| Formula | Space group | System | expt. | Method | Remark | Result |
|---|---|---|---|---|---|---|
| Bi2Sc3Te | C2/m | - | - | DFT (r2SCAN) | - | volume 26.6 Å3/atom |
| AgAsCaO4 | Cmcm | - | - | r2SCANh | - | volume 13.8 Å3/atom |
| C3Sc4 | I-43d | - | - | HSE06+D3 | - | calculated smallest direct band-gap energy E_g,dir 0.87 eV; density 4.04 g cm⁻³; E_compound − E_competing phases -82 meV per atom |
| MnP-type NiSi | Pnma | (111) surface, no spin | NiSi (Pnma): work function 4.82 eV | DFT (r2SCAN) | - | WF 4.73 eV |
| Bi5NbO15TiW(91-1) slab | C2 | - | - | DFT (r2SCAN) | - | surface formation energy 0.79 J m⁻² |
| AlNO2Zn2 | Cmc21 | - | - | hybrid DFT (HSE06) | - | calculated smallest direct band-gap energy E_g,dir 3.31 eV |
| Al7Cu24Pt | Imm2 | - | - | DFT (r2SCAN) | - | B_0 157 GPa |
| Ga2MoO6 | P42/mnm | copper interstitial (Cu_{i}) | - | the study of a defect in HSE06 (with r2SCAN's lattice and size correction) | - | deepest defect level from the nearest band edge (HSE06) 0.95 eV |
| KZn4As2P | R-3m | (10-14) surface | - | r2SCAN+rVV10 | - | semilocal ionisation potential IP = E_vac − E_V 3.54 eV; semilocal EA 3.39 eV |
| AgO8Ta3 | Ibam | - | - | DFT (r2SCAN) | - | B_0 219 GPa |
| monoclinic Mo2O8Zr | C2/c | - | volume 13.00 Å³/atom (diffraction) | HSEsol | - | volume 12.7 Å3/atom |
| AuSe2Sn3(01-13) slab | P-3m1 | - | - | r2SCAN+rVV10 | - | surface formation energy 0.48 J m⁻² |
| Ca2GeO4 | Fd-3m | - | Ca2GeO4 (α): density 3.62 g/cm³ | DFT (r2SCAN) | - | density 3.98 g cm⁻³; E_compound − E_competing phases 150 meV per atom; cohesive energy of the solid 5.43 eV per atom |
| Cu7Ge(110) slab | Fm-3m | - | - | DFT (r2SCAN) | - | surface formation energy 1.56 J m⁻² |
| Ce3Rh4Si4 | Immm | (114) surface | - | DFT (r2SCAN) | - | surface formation energy 1.35 J m⁻² |
| wurtzite ZnSe | P63mc | - | band gap 2.8 eV (wurtzite, 300 K, direct), density 5.266 g/cm³ (wurtzite) | r2SCANh | - | calculated smallest direct band-gap energy E_g,dir 2.52 eV; density 5.27 g cm⁻³; E_compound − E_competing phases -549 meV per atom |
| NbW4(201) slab | C2/m | - | - | DFT (r2SCAN) | - | surface formation energy 3.69 J m⁻² |
| In2Rh2Th | P4/nmm | - | - | DFT (r2SCAN) | - | density 10.34 g cm⁻³; E_compound − E_competing phases 178 meV per atom; cohesive energy of the solid 4.88 eV per atom; DOS(E_F) 0.77 per eV per atom |
| Rh2Sn7Sr3 | Cmmm | - | - | DFT (r2SCAN) | - | volume 26.6 Å3/atom |
| B6Ba(111) slab | Pm-3m | - | - | DFT (r2SCAN) | - | surface formation energy 1.95 J m⁻² |
| MgPd8Sb2 | Immm | - | - | DFT (r2SCAN) | - | formation energy from the elements -0.47 eV per atom |
| Ca3In2Ge3 | Pnma | - | - | DFT (r2SCAN) | - | density 4.72 g cm⁻³; E_compound − E_competing phases 22 meV per atom; cohesive energy of the solid 3.44 eV per atom; DOS(E_F) 0.04 per eV per atom |
| Fe3O6Ti | P1 | - | - | r2SCAN+U | the magnetic order is undecided | largest atom-resolved magnetic moment 3.88 μB; J_s 0.00 T; E(lowest non-FM order) − E(FM) -166 meV per magnetic atom |
| TiNbTc2 | Fm-3m | - | - | DFT (r2SCAN) | - | crystal elongation from the Wulff construction 1; flatness of the equilibrium crystal habit 1; surface area fraction of the dominant form on the equilibrium crystal shape 43 %; area-weighted mean surface energy from the Wulff construction 2.974 J m⁻²; nanoparticle formation energy (size 5 nm) -0.166 eV per atom; equilibrium morphology sphericity 0.97 |
| MgZn2S3 | Cmc21 | interstitial H | - | the study of a defect (r2SCAN, against HSE06's band edges) | - | E_f(defect) at E_F = (E_V + E_C)/2 for the most favorable chemical potentials 2.05 eV |
| Sr2SnO4 | Cmce | interstitial S | - | r2SCAN, against HSE06's band edges | - | position of the defect's donor level below E_CBM 2.80 eV; acceptor ionisation energy (E_A − E_V) 3.51 eV; depth of the deepest CTL from the closest band edge 1.81 eV |
| MoPRh | Pnma | - | - | DFT (r2SCAN) | - | net magnetic moment μ 0.00 μB/atom |
| Cd15N32NiSi16 | P1 | - | - | DFT (r2SCAN) | - | elastic shear modulus 97 GPa; Young's modulus 249 GPa |
| GeSc | Cmcm | - | - | DFT (r2SCAN) | - | elastic shear modulus 64 GPa; Young's modulus 158 GPa |
| Ca7GeO48Pd8Te8 | P3 | - | - | r2SCANh | - | density 5.40 g cm⁻³; E_compound − E_competing phases 48 meV per atom |
| K2O9Ti4 | C2/m | - | - | DFT (r2SCAN) | - | formation energy from the elements -3.12 eV per atom |
| As4MgSi2Zn | I-4 | - | - | hybrid DFT (HSE06) | - | net magnetic moment μ 0.00 μB/atom |